[DFT-PBEsol] InAlBSb3 in #44, neutral Sb_Al, 30-atom host supercell, chemical potentials taken from the elemental phases: E_form = 1.70 eV
[EAM (force field)] (100)-oriented FePt4Ni3 surface in #139, film 7.6 angstroms in thickness: specific surface energy = 2.53 J m⁻²
[DFT-r2SCAN] ScNbRuRh in #216: unit-cell edge length a = 6.359 Å
[r²SCAN+rVV10] (110)-oriented Ag3CuAl3 surface in #107, film 10.5 angstroms in thickness: specific surface energy = 1.20 J m⁻²
[DFT-HSE06] (001)-oriented AgInSn3 surface in #12, film 5.8 angstroms in thickness (remark: doubtful): electronic density of states near the Fermi level (within about 0.2 eV) = 0.301 states/eV per atom
[DFT-r2SCAN] Sc6Ru3Ir2 in #71: electronic density of states near the Fermi level (within about 0.4 eV) = 0.546 states/eV per atom, Voigt–Reuss–Hill shear modulus = 48.63 GPa, Hill-averaged Young's modulus = 130.1 GPa, E_mix (ref. Sc6Ir5 and Sc6Ru5, both Immm) = 6.118 meV per atom, VRH Poisson's ratio = 0.338, polycrystalline longitudinal sound velocity = 4.934 km s⁻¹
[r²SCAN+D3(BJ)] Ga2Al3As5 in Cm, (010) surface, 6.0 Å film: CBM depth below vacuum = 4.88 eV
[DFT-PBEsol] TlHgInBr5Cl in #1 (remark: doubtful: this method may have relaxed the cell to another structure than the given one): computed E_gap = 2.04 eV
[DFT-r2SCAN] Mg2Zn2S3Se in #160, Cd_Zn (next to 4 S), 1 of 8 replaced: computed largest energy gap near the Fermi level = 2.502 eV, computed energy gap between occupied and unoccupied states = 2.502 eV
[vdW-DF2] Y2Au2Si3 in #11: electronic density of states near the Fermi level (within about 0.4 eV) = 0.290 states/eV per atom
[vdW-DF] (10-11)-oriented In2Te3 surface in #167, film 12.2 angstroms in thickness: VBM depth below vacuum = 5.11 eV
[DFT-PBEsol] Sn5Ge5Si2 in #156, As_Ge (site 1 of 5), 1 of 15 replaced (remark: doubtful): substitution energy = 0.14 eV
[DFT-r2SCAN] InGa3Al2As2Sb4 in P1: average volume per atom = 27.8 Å³/atom
[rVV10] Nb3WSe8 in Cm, sheet, 2 layers: electronic density of states near the Fermi level (within about 0.2 eV) = 0.674 states/eV per atom
[DFT-HSE06] Ca3C3Cl2 in Cmcm, La substituting for Ca (8-fold site), 1 in 12: computed largest energy gap near the Fermi level = 1.552 eV, computed energy gap between occupied and unoccupied states = 0.000 eV
[SOGGA] (100)-oriented Mg5In2Ga surface in #139, film 11.1 angstroms in thickness: work function φ = 3.83 eV
[PET-OMat-S (machine-learned potential)] MoP2 in #36, Y_Mo, 1 of 12 replaced: substitution energy = 0.53 eV
[HSEsol] La3CuO6, (110) thin film, thickness t ≈ 10 Å (ordered-cell indices): CBM depth below vacuum = 4.10 eV
[DFT-r2SCAN] ordered CdS0.5Se0.5 in #6, Cu_Cd (site 1 of 6), 1 of 12 replaced: substitution energy = 1.63 eV
[PET-OMat-S (machine-learned potential)] BaSrIr4CuSb3 in #24: S-wave velocity of the polycrystalline material = 1.864 km s⁻¹, elastic Debye temperature θD = 222.9 K
[DFT-PBEsol] ScZrRu2 in #225 (remark: doubtful: the average over energy may be far from the value at the Fermi level itself, and can even change the other way): electronic density of states near the Fermi level (within about 0.4 eV) = 0.501 states/eV per atom
[PET-MAD-S 1.6 (machine-learned potential)] MoIr5 in #12: formation energy from the elements = -0.17 eV/atom
[DFT-r2SCAN] K2NaTa3O9 in #164, neutral Vac_Ta (site 1 of 2), 45-atom supercell: total magnetic moment per cell = 1 μB, maximum local spin moment = 0.162 μB
[DFT-r2SCAN] Cu6NbWTe8 in P-4m2, neutral Nb-on-Te antisite (next to 3 Cu and 1 Nb), 32-atom cell: mean outward displacement of first-shell atoms from the defect site = -0.147 Å, maximum change in position of a host atom = 0.311 Å
[DFT-r2SCAN] CaAgGe2 in #62: unit-cell edge length a = 6.958 Å, b-axis lattice constant = 4.385 Å, length of lattice vector c = 11.20 Å, density ρ = 5.702 g/cm^3, mean NN distance = 2.670 Å, shortest nearest-neighbor distance = 2.465 Å
[DFT-r2SCAN] YbNiAl in #189: unit-cell edge length a = 6.796 Å, length of lattice vector c = 3.939 Å, density ρ = 8.179 g/cm^3, mean NN distance = 2.665 Å, shortest nearest-neighbor distance = 2.540 Å [measured: a = 6.961, c = 3.774 Å (hexagonal ZrNiAl type, 300 K, powder XRD)]
[MS-PBEl] RbLiCdTe2 in I-4m2: conduction-band effective mass = 0.20 m0
[OFR2] L12 Pt3Ag in #221, Ga_Pt, Ga doping level: 8.33%: electronic density of states near the Fermi level (within about 0.4 eV) = 0.810 states/eV per atom
[DFT-HSE06] (10-10)-oriented Mn3Cu4Ge2 surface in #189, film 17.9 angstroms in thickness: electronic density of states near the Fermi level (within about 0.2 eV) = 0.271 states/eV per atom, spin polarization ratio near the Fermi energy = -22.99 %, maximum local spin moment = 4.301 μB
[PET-OMAD-S (machine-learned potential)] AgCu6 in #71: average volume per atom = 12.1 Å³/atom
[DD-RSH-CAM] MgCu2SiS2Se2 in #5: computed largest energy gap near the Fermi level = 3.114 eV, computed energy gap between occupied and unoccupied states = 3.114 eV
[DFT-HSE06] (010)-oriented PbSnS2 surface in #12, film 8.2 angstroms in thickness (remark: doubtful: the cells may differ in a second way, such as a distortion that only some of them made, so their differences needn't come from the stated change): VBM depth below vacuum = 4.83 eV